Within PBE, Br₂Na₄O(001) surface (I4/mmm) (14.5 Å thin film) is found to have an ionization potential of 4.21 eV.

Within HSEsol, smithsonite (CO₃Zn) is found to have a calculated widest gap near the Fermi level of 5.702 eV and a calculated gap between filled and empty levels of 5.702 eV.

Within PBE, Al₂GaIn₃N₆ (P31m) is found to have a hole mass (harmonic mean over directions) of 0.352 m_e.

Within r²SCAN, a (110)-cut slab of As₂CdGe (film thickness ~8 Å, plane indexed on the ordered lattice) is found to have an ionization potential of 5.19 eV.

An isolated sheet of S₃Sb₂ (R3̄m) (3 layers thick) was studied in optB88-vdW, where its cleavage energy equals 0.42 J/m².

Within LDA, MgO₆PV (Cm) is found to have a volume of 11.2 Å³ per atom.

Cr(001) surface (Im3̄m) (5.6 Å thin film) was studied in PBEsol (remark: doubtful), where its calculated band gap equals 0.00 eV. Experimentally, bulk Cr (Im-3m) has a band gap of 0 eV (a metal, no gap).

A neutral Nb-on-Ti antisite defect in C₃NbTaTi (P3m1) (relative to the pure elements, supercell of 24 atoms) was studied in optB86b-vdW (remark: doubtful: it includes the strain energy of another functional's geometry), where its defect formation energy equals 0.67 eV.

Ge substituting for Al (site 1 of 4) in InAl2N3 (P3m1) (1 in 12) was studied in PBEsol, where its lattice constant a equals 3.239 Å, its lattice constant c equals 15.97 Å, its mean distance from the doped site to its 4 nearest neighbours equals 1.912 Å and its change in volume per atom equals 0.231 %.

CoPt3Pd8Ni4 (R3m) was studied in EAM (force field), where its volume equals 13.8 Å³ per atom.

Within LDA, CdMgO₄Zn₂(112̄0) surface (P3m1) (4.9 Å thin film) is found to have an ionization potential of 6.10 eV.

GeBiSbTe4 (C2/m) was studied in PBEsol, where its calculated band gap equals 0.00 eV. As measured, GeBiSbTe4 (trigonal, R-3m) has a band gap of 0.2 eV.